DFT results

* Heusler Pd2HfSn (space group Fm-3m): r2SCAN meta-GGA current spin polarization P (majority minus minority) 0.00 %, minimum plasma frequency over all directions 4.38 eV, plasma frequency maximized over polarization directions 4.38 eV, product of bulk resistivity and electron mean free path 15.7 10⁻¹⁶ Ω m², ρλ along the best axis 15.7 10⁻¹⁶ Ω m², resistivity times electron mean free path along the axis where the product is largest 15.7 10⁻¹⁶ Ω m²
* Sc3In5 (space group Cmmm), (111) surface: r2SCAN meta-GGA work function φ 3.74 eV
* Hf3 Os1(101) surface (space group I4̄2m): r2SCAN meta-GGA surface formation energy 1.97 J/m^2
* TiTaN (space group P3m1): the Boltzmann equation for a metal (on r2SCAN's electron-phonon coupling, with PBEsol's spin-orbit correction) electron MFP at 300 K (r²SCAN, incl. SOC correction if any) 12.1 nm, resistivity due to electron-phonon scattering at 300 K 21.63 μΩ·cm, ρ(300 K) for 8 nm × 8 nm wire (r2SCAN, SOC-corrected where applicable) 39.9 μΩ·cm, Drude relaxation time at 300 K (r2SCAN, with any spin-orbit correction) 22.0 fs, r2SCAN electrical resistivity anisotropy ratio (max/min, including any SOC correction) 1.62, lowest principal value of ρ_e-ph at 300 K from r2SCAN with any correction for spin-orbit interaction 16.11 μΩ·cm
* Fe4 Mn1 Si3 (space group Amm2): r2SCAN+DMFT at 600 K with a fixed double counting, paramagnetic, from the conductivity under 0.5 eV DMFT plasma frequency from the optical conductivity below 0.5 eV 3.31 eV
* perovskite HoVO₃: r2SCAN+DMFT at 600 K with no U on the anions (remark: as a metal, which may be false; 4f levels left out) ∫σ_DMFT(ω)dω/∫σ_band(ω)dω for ħω below 0.5 eV 2 %, DMFT-calculated visible light transmission (VLT) through a 10 nm metal layer 87 %, solar absorptance α_s of the smooth metallic surface (DMFT) 85 %, α_DMFT(λ = 633 nm) 4.5 per μm, reflectivity at 633 nm (DMFT) 14 %, E_g (paramagnetic, DMFT optics) 0.0 eV
* B2 TiCo (space group Pm-3m): r2SCAN meta-GGA shear elastic modulus 90 GPa, Young modulus 226 GPa [observed: shear modulus 54 GPa, Young's modulus 143 GPa]
* CrVO4-type InPO₄ (space group Cmcm): HSE06 hybrid DFT high-frequency dielectric constant ε_∞ 2.92, wavenumber of the lowest optical phonon at the Γ point 90 cm^-1, top of the phonon spectrum at Γ with the LO–TO correction applied 1219 cm^-1